DFT results

According to HSE06 hybrid DFT, trigonal ordered In₀.₂₅Ga₀.₇₅N (No. 156) has a calculated smallest valence-to-conduction band separation at the same k-point of 1.86 eV and a calculated band gap with SOC of 1.86 eV. In experiments on In0.25Ga0.75N (alloy, wurtzite, P63mc), the band gap is 2.71 eV (film, spectroscopic ellipsometry).
At the r2SCAN meta-GGA level, CsNa2TcO4 (I-42m) shows an electron effective mass in the ab plane of 2.3 mₑ and a m_e* along c of 4.9 mₑ.
According to r2SCAN meta-GGA, orthorhombic Rh₂ScSi (No. 63) has a real part ε_1 of the complex permittivity for 633 nm light of 8.0 and an imaginary relative permittivity (2nk) at 633 nm of 21.
According to r2SCAN meta-GGA, monoclinic Cu₅Pt (No. 12) has an avg. Im ε_inter for λ from 800 to 2500 nm of 29.
According to r2SCAN meta-GGA, Zr3Pd2PtIn3 (P-62m) has an absorptive part of the interband relative permittivity at 3 eV of 16 and an absorptive part of the interband relative permittivity at 5 eV of 11.
At the r2SCAN+rVV10 level, PbCu(SO4)(OH)2 (P21/m) shows an elastic constant C44 of 20.8 GPa, an elastic constant C55 of 20.4 GPa, an elastic constant C66 of 8.4 GPa, an elastic constant C15 of -0.6 GPa, an elastic constant C25 of 6.8 GPa and an elastic constant C35 of 6.8 GPa.
At the r2SCAN meta-GGA level, orthorhombic Zn₂Pt (No. 63) shows a plasma energy of 6.43 eV, a v_F,rms of 10.3 ×10⁵ m/s, a ρ_0λ product of 12.5 ×10⁻¹⁶ Ω m², a smallest intraband plasma frequency of 5.67 eV, a maximum plasma frequency of 7.34 eV and a resistivity–mean free path product along the best axis of 9.80 ×10⁻¹⁶ Ω m².
At the r2SCAN+rVV10 level, C6H16Cu2N2O12 (P-1) shows an average volume of nitrogen atoms by Bader partitioning of 12.0 Å3, an average volume of hydrogen atoms by Bader partitioning of 2.9 Å3, an average volume of copper atoms by Bader partitioning of 10.4 Å3, an average volume of carbon atoms by Bader partitioning of 5.9 Å3 and an average volume of oxygen atoms by Bader partitioning of 16.8 Å3.
According to r2SCAN meta-GGA, monoclinic PtMg₁₁Y (No. 12) has a density of states at the Fermi level of 0.49 per eV per atom.
At the r2SCAN meta-GGA level, Cr2Rh9Cu (P4/mmm) shows a G of 132 GPa, a Young's modulus of 335 GPa, a Poisson's ratio (μ) of 0.27, a density ρ of 11.3 g/cc, a K of 240 GPa and an A^U of 0.47.
At the r2SCAN meta-GGA level, monoclinic FeMgY₃ (No. 12) (remark: With all its spins parallel, the crystal lies 24 meV per spin above this order in r2SCAN, which is far more than in the model. So its spins don't follow the model, and none of these values can be relied on) shows a magnetic transition temperature from mean-field theory (MFT) of 1240 K, a θ_CW of 1210 K, a magnon band width of 374 meV, a highest magnon speed of 14 km s⁻¹ and a slowest spin-wave velocity v_sw of 4.4 km s⁻¹.
At the r2SCAN meta-GGA level, Ba(O2)2 (C2/c) shows a density of states at the Fermi level of 0.40 per eV per atom.